Q: What does optB88-vdW give for the (111) surface of bcc Fe in Im-3m (4.8 Å film)?
A: The DOS within ~0.2 eV of E_F is 1.428 states/eV per atom, the degree of spin polarisation around E_F is -10.31 % and the maximum site-projected spin moment is 2.889 Bohr magnetons.

Q: What does PBEsol give for low-cristobalite AlPO4 in C2221?
A: The computed electronic band gap is 5.54 eV.
In experiments on AlPO4 (phase not stated), the optical gap is 8.1 eV.

Task: estimate the PBE result for a neutral Ga vacancy in Mo2GaC MAX phase in P63/mmc (32-atom cell, from the pure elements) (remark: doubtful: it includes the strain energy of another functional's geometry).
Answer: ΔE_f 1.84 eV

Q: What does MS2 give for neutral Li_i in zinc-blende AlN (simulation box of 32 atoms) (remark: doubtful)?
A: The total spin magnetic moment of the cell is 0.207 Bohr magnetons and the maximum site-projected spin moment is 0.002 Bohr magnetons.

Q: What does PET-MAD-S 1.6 (machine-learned potential) give for the (001) surface of CoPdSi2 in P21 (4.6 Å thick)?
A: The surface energy is 1.14 J m-2.

Task: estimate the MACE-MPA-0+D3(BJ) (machine-learned potential) result for neutral S_Se in Al2SeS in R3m (28-site supercell, all Δμ = 0 relative to the elemental phases).
Answer: ΔE_f -0.56 eV

Q: What does PBE give for the (111) surface of Ag in Fm-3m (9.6 Å film)?
A: The work function φ is 4.48 eV.
In experiments on it, the work function is 4.6 eV (fcc, (111) face, 300 K, UPS secondary electron cutoff).

Q: What does PBE give for the (10-10) surface of wurtzite CuCl in P63mc (6.6 Å thick)?
A: The IP is 5.19 eV.

Q: What does r²SCAN give for Pb_Sc in ScInAlN3 in P-3m1 (on 1 of 8 sublattice sites)?
A: The a is 3.140 Å, the unit-cell parameter c is 15.40 Å, the average nearest-neighbor distance at the 6-coordinate dopant site is 2.356 Å and the change in average atomic volume is 1.802 %.

Task: estimate the PET-OMat-S (machine-learned potential) result for rutile TiO2 in P42/mnm.
Answer: volume 10.7 A^3/atom
Experimentally, TiO2 (P42/mnm) has a volume of 10.38 Å³/atom (diffraction).

Task: estimate the PBE result for the (001) surface of Ni in Fm-3m (8.7 Å film) (remark: doubtful).
Answer: net spin moment 0.66 μB per atom

Q: What does RPBE give for the (010) surface of In3P2As in Imm2 (6.4 Å thick)?
A: The computed direct band gap is 0.998 eV.

Task: estimate the PBE+D3 result for a 2D sheet of Bi4O4Cl3Br in Amm2 (1L).
Answer: electron affinity (EA) 4.69 eV

Q: What does rigid-ion Morse (force field) give for Ti2SnGeO8 in Immm (remark: doubtful: the cell and its end members may not have kept one structure)?
A: The ΔE_mix vs. Cmmm TiSnO4 and Cmmm TiGeO4 is 15.42 meV atom⁻¹.

Task: estimate the PBE+D3(BJ) result for the (0001) surface of t-Te (11.9 Å thick).
Answer: computed electronic band gap 0.27 eV
Experiment gives bulk Te (P3121) a band gap of 0.33 eV (298 K).

Task: estimate the HSE06@PBE result for the (001) surface of LiAlO2 in P41212 (7.9 Å film).
Answer: IP 7.63 eV